First-principles data

Cu2SiS3 (Cmc21, no. 36) was studied in HSEsol, where its theoretical smallest direct gap equals 2.717 eV. In the lab, Cu2SiS3 (Cc) shows a band gap of 2.56 eV (powder).
The (11-20) surface of KCuSe (P63/mmc) (4.1 Å film) was studied in HSE12s, where its theoretical smallest direct gap equals 2.732 eV.
Within vdW-DF3-opt2, Ca2ZnO3 (Immm, no. 71) is found to have a theoretical smallest direct gap of 3.006 eV.
Sn2PtS5Se (Cm, no. 8) was studied in revTPSS, where its theoretical smallest direct gap equals 1.396 eV.
The (010) surface of Ba2CaF6 (Immm) (8.9 Å film) was studied in HISS, where its theoretical smallest direct gap equals 5.263 eV.
The (11-20) face of Al3BN2P2 (P3m1, no. 156) (4.9 Å film) was studied in HSE12s, where its theoretical smallest direct gap equals 2.179 eV.
The (010) surface of CsRbPdSe2 (Imm2) (19.0 Å film) was studied in HSE, where its theoretical smallest direct gap equals 1.620 eV.
Within rev-vdW-DF2, a 2D form of AlSe (P63mc, no. 186) (1 layer) is found to have a theoretical smallest direct gap of 2.675 eV.
The (110) face of CsO (Cmce, no. 64) (10.6 Å film) was studied in HSE12s, where its theoretical smallest direct gap equals 2.127 eV.
The (100) face of PbFCl-type BaFI (6.9 Å film) was studied in GGA-PBEsol, where its theoretical smallest direct gap equals 3.256 eV.
A slab model of the (110) surface of PbZrF6 (about 9 Å thick, with Br for the outermost F) was studied in HSE03, where its theoretical smallest direct gap equals 4.530 eV.
Within HISS, the (100) face of In2GaAlTe4 (C2, no. 5) (17.6 Å film) is found to have a theoretical smallest direct gap of 1.508 eV.